We ran PBE+U on V2CrO3F3 (P21) and found that its cell volume per atom is 11.5 Å³/atom.
When SnSiO<sub>4</sub> (P2<sub>1</sub>) (+4.5% uniaxial strain parallel to [010]) is calculated with MACE-MPA-0 (machine-learned potential) (remark: doubtful: it relaxed to a cell whose proportions differ from the given one's by over 8%), the cell volume per atom is 18.5 Å³/atom.
When NiIrCu (I4mm) (under 3 GPa pressure) is calculated with r²SCAN, the cell volume per atom is 12.1 Å³/atom.
We ran GGA-PBE on HfTiGe<sub>2</sub>O<sub>8</sub> (I-4) and found that its cell volume per atom is 10.2 Å³/atom.
We ran GGA-PBEsol on α-cristobalite silicon dioxide (P4<sub>1</sub>2<sub>1</sub>2) and found that its cell volume per atom is 14.7 Å³/atom. In experiments on SiO2 (P41212), the volume is 14.11 Å³/atom (10 K, diffraction).
When PdNi (Pm-3m) is calculated with GGA-PBE, the cell volume per atom is 13.3 Å³/atom.
When FeB-type titanium monosilicide (Pnma) (under 4 GPa pressure) is calculated with PET-OMat-S (machine-learned potential), the cell volume per atom is 14.6 Å³/atom.
When MnCr<sub>2</sub>S<sub>4</sub> (manganese thiochromite) (C2/m) (-1.2% uniaxial strain parallel to [010]) is calculated with GGA-PBEsol, the cell volume per atom is 15.6 Å³/atom. Measurements on unstrained MnCr2S4 (Fd-3m) find a volume of 18.45 Å³/atom (diffraction).
We ran GGA-PBEsol on MoFeCuMg (P4mm) and found that its cell volume per atom is 13.9 Å³/atom.
When In2GaSb2Bi (Imm2) (-1.5% uniaxial strain along [001]) is calculated with DFT-LDA, the cell volume per atom is 32.9 Å³/atom.
We ran GGA-PBEsol on TiAuCu<sub>2</sub> (P4/mmm) (-3% biaxial strain parallel to (001)) and found that its cell volume per atom is 13.9 Å³/atom.
We ran GGA-PBE on Nb<sub>3</sub>VCN<sub>3</sub> (Pmm2) (-2% uniaxial strain parallel to [010]) and found that its cell volume per atom is 10.4 Å³/atom.
When beta-GaAlO<sub>3</sub> (-1.2% biaxial strain parallel to (010)) is calculated with GGA-PBE, the cell volume per atom is 10.0 Å³/atom.
When Sr<sub>3</sub>AsCl<sub>3</sub> (Pm-3m) is calculated with GGA-PBEsol, the cell volume per atom is 31.1 Å³/atom.
We ran PBE+U on ScCu2GaO4 (P-3m1) (+0.8% uniaxial strain along [0001]) and found that its cell volume per atom is 12.4 Å³/atom.
We ran GFN1-xTB (tight binding) on GeSi<sub>2</sub> (P3m1) and found that its cell volume per atom is 22.7 Å³/atom.
When FeAu<sub>7</sub> (Im-3m) is calculated with revPBE, the cell volume per atom is 17.8 Å³/atom.
We ran RPBE on HfNbN<sub>2</sub> (P-6m2) and found that its cell volume per atom is 11.5 Å³/atom.
When SnGeSi6 (Cm) (-0.8% biaxial strain in the (010) plane) is calculated with GFN1-xTB (tight binding), the cell volume per atom is 23.0 Å³/atom.
When orthorhombic perovskite scandium aluminate (-2.4% biaxial strain parallel to (001)) is calculated with rigid-ion Morse (force field), the cell volume per atom is 9.2 Å³/atom. In experiments on unstrained ScAlO3 (Pnma), the volume is 9.30 Å³/atom (283 K, diffraction).
When TaRu<sub>2</sub>IrO<sub>8</sub> (Imm2) (under 10 GPa pressure) is calculated with r²SCAN, the cell volume per atom is 10.5 Å³/atom.
We ran GGA-PBEsol on PbSnTe2 (Pmma) (+0.5% biaxial strain in the (001) plane) and found that its cell volume per atom is 32.7 Å³/atom.
We ran MACE-MPA-0+D3(BJ) (machine-learned potential) on Sn<sub>5</sub>O<sub>6</sub> (P2<sub>1</sub>/c) (-1% uniaxial strain parallel to [001]) and found that its cell volume per atom is 17.7 Å³/atom.
We ran rVV10 on rhombohedral chromium(III) bromide and found that its cell volume per atom is 26.8 Å³/atom. Experimentally, it has a volume of 25.74 Å³/atom (diffraction).